Calculated properties

MnCu₅P (P4/mmm) / DFT-LDA / atomic volume: 12.2 Å^3/atom
Pt2Ni2AgRu3 (I4mm) / r2SCAN meta-GGA / atomic volume: 13.6 Å^3/atom
Pd2TeSeS2 (P21) / DFT (PBEsol) / atomic volume: 21.7 Å^3/atom
pyrite-type MgSe2 (Pa-3) / rev-vdW-DF2 / atomic volume: 22.5 Å^3/atom
Al₂Ga₄SbPAs₄ (Cm) / MACE-MPA-0 (machine-learned potential) / atomic volume: 24.0 Å^3/atom
TiMo₃V₂N₆ (P3m1) / PET-OMat-S (machine-learned potential) / atomic volume: 9.6 Å^3/atom
La₃LuCo₄Sn₂ (Amm2), at 1.5 GPa / BEEF-vdW (remark: doubtful) / atomic volume: 21.4 Å^3/atom
C6H7N3OS (P21/c) / r²SCAN+D3(BJ)-ATM / atomic volume: 10.4 Å^3/atom; vs measured: volume 9.96 Å³/atom (294 K, diffraction)